{"formula": "AgAsCO", "sg": "P21/m", "xc": "r²SCAN+D3(BJ)", "remark": "without LO-TO splitting", "highest phonon wavenumber at q = 0 (without LO–TO splitting) [cm⁻¹]": 1954}
{"formula": "K4AuHCl2", "sg": "P2/m", "xc": "r²SCAN+D3(BJ)-ATM", "formation enthalpy [eV per atom]": -1.2}
{"formula": "In2GaTeSe2", "sg": "P3m1", "case": "+1.6% uniaxial strain along [11-20], other dimensions held", "xc": "rVV10", "softest optical mode frequency at q = 0 (negative if unstable) [cm⁻¹]": 13.77}
{"formula": "SrMg3O4", "sg": "Cmmm", "xc": "PET-OMAD-S (machine-learned potential)", "incompressibility [GPa]": 130}
{"formula": "Ag2Cu2TiS4", "sg": "I-42m", "xc": "PBEsol", "volume [A^3/atom]": 19}
{"formula": "manganese gallium nitride (Mn3GaN)", "sg": "Pm-3m", "xc": "r2SCAN", "volume [A^3/atom]": 13, "measured": "volume 11.85 Å³/atom (diffraction)"}
{"formula": "CaAgMgSi2", "sg": "I-4m2", "xc": "MACE-MPA-0 (machine-learned potential)", "formation enthalpy [eV per atom]": -0.3}
{"formula": "SrAg2SiS4", "sg": "I222", "xc": "HSE06", "remark": "without LO-TO splitting", "highest phonon wavenumber at q = 0 (without LO–TO splitting) [cm⁻¹]": 522}
{"formula": "TaSnSe2", "sg": "P-6m2", "case": "-2.25% strain along the [1-100] axis, no transverse cell relaxation", "xc": "HSE06", "softest optical mode frequency at q = 0 (negative if unstable) [cm⁻¹]": 31.63}
{"formula": "RbKLi2Se2", "sg": "P4mm", "xc": "LDA", "incompressibility [GPa]": 29}
{"formula": "tristrontium silicate (Sr3SiO5)", "sg": "P-43m", "xc": "PBEsol", "static dielectric constant κ": 10}
{"formula": "MgYNiCu", "sg": "F-43m", "xc": "r2SCAN", "electron-phonon mass enhancement parameter λ": 0.627, "mean free path of electrons at 300 K [nm]": 4.510}
{"formula": "SrZnOTe", "sg": "P63mc", "case": "(10-10)-plane biaxial strain: -0.75%", "xc": "r2SCAN", "unit-cell edge length c [Å]": 12.28, "density [g/cc]": 5.302, "mean NN distance [Å]": 2.225, "distance from strontium to the closest atom in its first coordination shell [Å]": 2.476, "longest center-to-vertex distance in the Sr coordination polyhedron [Å]": 2.485, "strain along the (10-10) plane normal [%]": 0.532}
{"formula": "Al2TeS", "sg": "R3m", "case": "in the Ga2TeS lattice", "xc": "HSE06", "calculated bandgap [eV]": 0.0}
{"formula": "Ti8Fe2ZnCd", "sg": "I4/mmm", "xc": "TASK", "density of electronic states g(E) within roughly 0.4 eV on either side of the Fermi level [states/eV per atom]": 0.612}
{"formula": "Sr2AgAl", "sg": "C2", "xc": "r2SCAN", "volume [A^3/atom]": 33}
{"formula": "27R-silicon carbide", "sg": "R3m", "xc": "PBEsol", "static dielectric constant κ": 11, "measured": "SiC (phase not stated): static permittivity 9.66 (single crystal, 300 K)"}
{"formula": "Ni2AuGa", "sg": "P4/mmm", "case": "(001) biaxial strain, ε_∥ = +2.4%, ε_⊥ = 0", "xc": "PBEsol", "density of electronic states g(E) within roughly 0.2 eV on either side of the Fermi level [states/eV per atom]": 0.463, "mean carrier speed at the Fermi energy [10⁵ m/s]": 2.223, "strain energy E_s [meV atom⁻¹]": 17.05, "direction-averaged in-plane stress σ_ip (positive for tension) [GPa]": 8.416}
{"formula": "BaSrSnS4", "sg": "Ama2", "xc": "PBEsol", "hole conductivity effective mass (directional harmonic mean) [m_0]": 0.656, "G_H [GPa]": 16.78, "modulus of elasticity (Hill average) [GPa]": 42.92, "highest Γ-point phonon frequency of the simulation cell [cm⁻¹]": 344.8, "mixing enthalpy with respect to Ama2 Sr2SnS4 and Ama2 Ba2SnS4 [meV atom⁻¹]": -3.151, "isotropic Poisson ratio (VRH)": 0.279}
{"formula": "ZrZnGe2", "sg": "P4/nmm", "xc": "r2SCAN", "volume [A^3/atom]": 17}
{"formula": "Ag2HgSnS3Te", "sg": "Cm", "xc": "r2SCAN", "remark": "without LO-TO splitting", "highest phonon wavenumber at q = 0 (without LO–TO splitting) [cm⁻¹]": 329}
{"formula": "Cd4MgSe2Te3", "sg": "Imm2", "xc": "HSE06", "softest optical mode frequency at q = 0 (negative if unstable) [cm⁻¹]": 31.08}
{"formula": "IrPt", "sg": "Pm-3m", "xc": "LDA", "density of electronic states g(E) within roughly 0.2 eV on either side of the Fermi level [states/eV per atom]": 1.510, "mean carrier speed at the Fermi energy [10⁵ m/s]": 3.448}
{"formula": "Cs2GeCl5Br", "sg": "I4mm", "case": "under uniaxial strain of -0.8% in the [110] direction", "xc": "PBEsol", "calculated bandgap [eV]": 1.7}
{"formula": "NaAsS2", "sg": "R-3m", "xc": "PET-OMat-S (machine-learned potential)", "incompressibility [GPa]": 50}
{"formula": "BVO4", "sg": "I-4", "xc": "HSE06", "formation enthalpy [eV per atom]": -2.4}
{"formula": "HfPtS4", "sg": "P-3m1", "case": "-2% biaxial strain in the (0001) plane", "xc": "HSE06+D3", "calculated lowest direct band-gap energy E_dir [eV]": 2.273, "strain energy E_s [meV atom⁻¹]": 11.23, "direction-averaged in-plane stress σ_ip (positive for tension) [GPa]": -4.377}
{"formula": "SrIr5", "sg": "P6/mmm", "xc": "LDA", "remark": "without LO-TO splitting", "highest phonon wavenumber at q = 0 (without LO–TO splitting) [cm⁻¹]": 197}
{"formula": "monoclinic tungsten trioxide", "sg": "P21/c", "case": "under uniaxial strain of +2% in the [010] direction", "xc": "HSE06", "remark": "doubtful: the cells may differ in a second way, such as a distortion that only some of them made, so their differences needn't come from the stated change", "calculated bandgap [eV]": 2.7, "measured": "WO3 (P21/c): band gap 2.8 eV (n-type)"}
{"formula": "Zr4Ga2CN", "sg": "P-3m1", "xc": "PBEsol", "softest optical mode frequency at q = 0 (negative if unstable) [cm⁻¹]": 71.60, "basal-plane resistivity due to electron-phonon scattering at 300 K [μΩ·cm]": 25.48, "phonon contribution to the c-axis resistivity at 300 K [μΩ·cm]": 49.39, "electron-phonon mass enhancement parameter λ": 0.321, "mean free path of electrons at 300 K [nm]": 8.399}
{"formula": "CaAg3Ga2", "sg": "Cmmm", "case": "+1% biaxial strain in the (001) plane", "xc": "optB88-vdW", "calculated bandgap [eV]": 0.0}
{"formula": "Ba2Sc2Ag2Te5Se", "sg": "Amm2", "xc": "r2SCAN", "average distance from Te to its 3 nearest neighbors [Å]": 2.909}